We ran r2SCAN on Sn3Ce (No. 221) and found that its density is 7.75 g/cm³, its energy above competing phases is -7 meV/atom, its cohesive energy is 3.97 eV/atom and its states at Fermi level is 0.76 per eV per atom.
We ran HSE06 on AgScO2 (P63/mmc) and found that its calculated band gap is 3.58 eV. As measured, AgScO2 (R-3m) has an optical gap of 3.8 eV (powder, diffuse reflectance).
We ran r2SCAN on the (001) face of GaV3C (No. 63) and found that its surface energy is 2.54 J/m2.
When wolframite-type magnesium tungsten oxide (No. 13) is calculated with HSE06, the calculated least direct gap is 4.95 eV. Measurements on MgWO4 (P2/c) find a band gap of 4.06 eV (wolframite, direct, optical absorption).
When Ga in an interstitial position (Ga_i) in Mo5Bi14O36 (No. 5) is calculated with the study of a defect (r²SCAN, against HSE06's band edges, with one trapped carrier's self-interaction removed), the defect's formation energy in mid-gap, under the growth that favours it is 0.96 eV and the interstitial's formation energy in mid-gap, from its element is -1.03 eV.
We ran r2SCAN on the (100) face of NiAsSe (No. 198) and found that its adsorption energy of H by r2SCAN is 0.05 eV, its adsorption energy of CO by r2SCAN is -0.71 eV and its adsorption energy of H less that of CO by r2SCAN is 0.76 eV.
We ran G₀W₀@r²SCAN on ZB gallium(III) arsenide and found that its calculated band gap by G0W0 is 1.57 eV. When it is measured, the band gap is 1.35 eV (ZnS type, 298 K).
When interstitial Ni in Hg3BeTe4 (P-43m) is calculated with r²SCAN+rVV10, the binding energy of one added Ni atom is -1.39 eV, the volume that one added Ni atom takes up is 7.1 Å³ and the change of the cell's net moment with one Ni atom added is 0.00 μB.